First-principles data

With SevenNet-0+D3(BJ) (machine-learned potential), we obtain for Al3InS4F4 (P3m1) a volume of 21 Å³/atom.
With rev-vdW-DF2, we obtain for P2Te3 (C2/m) (remark: doubtful: it relaxed to a cell whose proportions differ from the given one's by over 8%) a volume of 26 Å³/atom.
Calculations on Li2HgGeS3Se (Cm) with HSE06 hybrid DFT yield an E_f of -0.8 eV/atom.
Calculations on Ca4SnGeSe6 (C2/m) with SCAN+rVV10 (remark: doubtful: it includes the strain energy of another functional's geometry) yield an E_f of -1.6 eV/atom.
Calculations on HfRu3C (Pm-3m) ((110) biaxial strain, ε = -1.6%) with OFR2 yield an electronic density of states near the Fermi level (within about 0.2 eV) of 0.278 states/eV per atom, an E_strain of 12.64 meV atom⁻¹ and an average in-plane stress (tensile positive) of -9.512 GPa.
Calculations on V2NbIr3 (P4/mmm) with SevenNet-0 (machine-learned potential) yield a volume of 15 Å³/atom.
With r2SCAN meta-GGA, we obtain for Ag4PbGeSe2Te4 (Cm) a calculated E_g of 0.0 eV.
Calculations on Y2MnB2C2 (Ibam) with GGA-PBE yield a calculated k-mesh bandgap (can be wider than the actual bandgap, values under 0.1 eV given as 0) of 0.00 eV.
Calculations on tungsten hemicarbide (W2C) (P-31m) ((11-20) biaxial strain, ε = -1%) with MACE-MPA-0 (machine-learned potential) yield a volume of 13 Å³/atom.
With PET-OMat-S (machine-learned potential), we obtain for Nb2W7 (P-3m1) a lowest ω_opt(Γ) (< 0 if imaginary) of 109.1 cm-1.
With DFT-LDA, we obtain for Ir2Pt (P-3m1) a B_0 of 370 GPa.
With r2SCAN-L, we obtain for VPt3 (Pm-3m) ((001) biaxial strain, ε = +2%) a magnetization M of 0.3 μB/atom. Measurements on unstrained VPt3 (Pm-3m) find a saturation moment per atom of 0.025 μB (4.2 K, high-field magnetization to 150 kOe).
With LAK, we obtain for Cs2ScI5 (P4/mmm) (uniaxial [001] strain of +1.5%, laterally clamped) (remark: doubtful) a hole effective mass m_h* harmonically averaged over directions of 0.902 m_e.
With BEEF-vdW, we obtain for NiVSb2 (P6_3/mmc) an electronic density of states near the Fermi level (within about 0.2 eV) of 0.735 states/eV per atom.
With AM05, we obtain for W3GaC2 (P6_3/mmc) (remark: doubtful: it includes the strain energy of another functional's geometry) an E_f of 0.1 eV/atom.
With r2SCAN meta-GGA, we obtain for C54 titanium digermanide ((010) biaxial strain, ε = +0.5%) a volume of 16 Å³/atom. In experiments on unstrained TiGe2 (Fddd), the volume is 15.97 Å³/atom (diffraction).
With GGA-PBEsol, we obtain for hcp aluminium a B_0 of 79 GPa. As measured, Al (Fm-3m) has a bulk modulus of 70 GPa (typical value).
Calculations on SiS2 (C2221) with HSE06 hybrid DFT yield a volume of 24 Å³/atom. Experimentally, SiS2 (I-42d) has a volume of 21.34 Å³/atom (diffraction).
Calculations on Cd3SbBr3 (Pm-3m) with DFT-LDA yield an E_f of -0.6 eV/atom.
Calculations on Ge2Se3 (Pnma) with rev-vdW-DF2 yield an electronic density of states near the Fermi level (within about 0.4 eV) of 0.248 states/eV per atom.
Calculations on Zr2I5Cl (Amm2) with HSE06+D3(BJ) (remark: doubtful: this method may have relaxed the cell to another structure than the given one) yield an E_f of -1.5 eV/atom.
With r2SCAN meta-GGA, we obtain for Ag3SH2 (Immm) a volume of 14 Å³/atom.
Calculations on Sc2SnTeSe4 (P1) with OFR2 (remark: doubtful) yield an electron effective mass m* of 0.78 m_e.
Calculations on La3Te4 (I-43d) (+2% strain applied along the [110] axis) with GGA-PBEsol yield a volume of 31 Å³/atom. Experimentally, unstrained La3Te4 (I-43d) has a volume of 31.88 Å³/atom (diffraction).